Simulation summary

Ge3La3Pt8 in No. 12 was studied in r2SCAN, where its volume equals 19.5 Å³/atom.
Within r2SCAN+rVV10, CdCN3H6I3 in No. 9 is found to have a volume of 18.5 Å³/atom.
Within r2SCAN, Mg5Y in No. 123 is found to have a volume of 24.2 Å³/atom.
Ag3CuSe3 in No. 12 was studied in r2SCAN, where its volume equals 20.8 Å³/atom.
B2CuO6Pb2 in No. 14 was studied in r2SCAN, where its volume equals 12.7 Å³/atom.
Within r2SCAN, Al2B24C in No. 34 is found to have a volume of 7.5 Å³/atom.
Within r2SCAN+rVV10, K2PbPuS4 in No. 10 is found to have a volume of 27.1 Å³/atom.
Au3CuGaZn in No. 11 was studied in r2SCAN, where its volume equals 15.8 Å³/atom.
MgO12Rh3Sr4 in No. 229 was studied in r2SCAN, where its volume equals 12.2 Å³/atom.
Br5Na4Tl in No. 71 was studied in r2SCAN+rVV10, where its volume equals 28.1 Å³/atom.
Within r2SCAN, AgHf2NZr in No. 123 is found to have a volume of 17.3 Å³/atom.
Within r2SCAN, Ag4BaMg4 in No. 87 is found to have a volume of 25.0 Å³/atom.
AlBa3 in No. 62 was studied in r2SCAN, where its volume equals 51.3 Å³/atom.
Ba6Sr2Ca3 in C2/m was studied in r2SCAN, where its volume equals 59.1 Å³/atom.
EuAuCd in Pnma was studied in r2SCAN, where its volume equals 24.8 Å³/atom. In the lab, it shows a volume of 24.91 Å³/atom (diffraction).
As2Ni7Te in No. 139 was studied in r2SCAN, where its volume equals 13.1 Å³/atom.